Simulation summary

compound  space group  method  remark  result  measured
uranium ruthenium silicide (URu2Si2)  I4/mmm  r²SCAN  -  length of lattice vector a 4.165 Å; c lattice constant 9.554 Å  a = 4.13, c = 9.6 Å (diffraction)
Nd4InSbS9  P4_32_12  HSEsol  -  length of lattice vector a 10.071 Å; c lattice constant 27.680 Å  a = 10.072, c = 27.829 Å (293 K, diffraction)
Rh2Si  Pnma  B3LYP  -  length of lattice vector a 5.640 Å; b-axis length 3.973 Å; c lattice constant 7.304 Å  a = 5.41, b = 3.93, c = 7.38 Å (X-ray diffraction, on the paper's own axes)
K2Mo3O10  C2/c  r2SCAN0  -  εs 8.2  static permittivity = 5.6 (ceramic, microwave, sintered at 520 C)
Pd2Al intermetallic  Pnma  HSE  -  length of lattice vector a 5.521 Å; b-axis length 4.046 Å; c lattice constant 7.720 Å  -
dicadmium stannate (Cd2SnO4)  Pbam  BLYP  -  calculated minimum vertical gap between the valence and conduction bands 0.34 eV  -
half-Heusler TiNiSn  F-43m  GGA-PBEsol  -  E_form -0.58 eV per atom  -
cubanite (CuFe2S3)  Pnma  AM05, Reuss's bound, as under hydrostatic pressure  it relaxed far from the starting structure  K0 58 GPa  bulk modulus = 55.3 GPa (cubanite, single crystal, isothermal, pressure derivative assumed 4, static compression)
barium lithium fluoride (LiBaF3)  Pm-3m  PBE+D3  -  calculated minimum vertical gap between the valence and conduction bands 6.72 eV  optical gap = 10.08 eV (single crystal, VUV absorption edge)
xenotime terbium(III) phosphate  -  SCAN  without LO-TO splitting  highest phonon wavenumber at q = 0 (without LO–TO splitting) 1061 cm-1  highest zone-centre phonon = 1049 cm⁻¹ (zircon, single crystal, 298 K, highest Raman-active mode, B1g internal; 11 of 12 expected Raman modes observed, polarized Raman)
chromium boride (Cr3B4)  Immm  AM05  -  site-resolved spin magnetic moment of Cr 0.00 μB  -
Zn3As2  P42/nmc  BEEF-vdW  -  length of lattice vector a 8.524 Å; c lattice constant 12.026 Å  a = 8.34, c = 11.78 Å (D5_9 type)
δ′-LiAl3  Pm-3m  r²SCAN  -  shear modulus (isotropic average) 50.5 GPa; E_iso 122 GPa; Poisson's ratio (polycrystalline average) 0.213; elastic modulus C11 148 GPa; elastic modulus C12 32.5 GPa; elastic modulus C13 32.5 GPa  -
fluorite cadmium difluoride  -  PBE0  -  V/N 13.2 Å^3/atom  volume = 13.03 Å³/atom (diffraction)
MgCu2-type ZrV2  -  BLYP  -  V/N 17.1 Å^3/atom  volume = 17.01 Å³/atom (diffraction)
B20 RuGe  P2_13  BLYP  -  length of lattice vector a 5.010 Å  a = 4.85 Å (cubic)
jamesonite Pb4FeSb6S14  -  LAK  it relaxed far from the starting structure  V/N 27.5 Å^3/atom  volume = 24.14 Å³/atom (diffraction)
lithium perchlorate (LiClO4)  Pnma  BEEF-vdW  -  V/N 12.8 Å^3/atom  volume = 11.91 Å³/atom (173 K, diffraction)
Ba2ZnSi2O7  C2/c  HSE06+D3  -  calculated electronic band gap 6.07 eV  -
Zn2Te3O8  C2/c  GGA-PBE  -  calculated minimum vertical gap between the valence and conduction bands 3.36 eV  -
red bronze KMo3O9  -  HSEsol  -  net magnetic moment μ 0.00 μB per atom  -
hcp cobalt metal  -  optB88-vdW  -  length of lattice vector a 2.488 Å; c lattice constant 4.018 Å  a = 2.507, c = 4.069 Å (293 K)
CeIn3 intermetallic  Pm-3m  r²SCAN  -  V/N 25.9 Å^3/atom  volume = 25.80 Å³/atom (diffraction)
cerium tritelluride (CeTe3)  Cmcm  AM05  -  E_form -0.96 eV per atom  -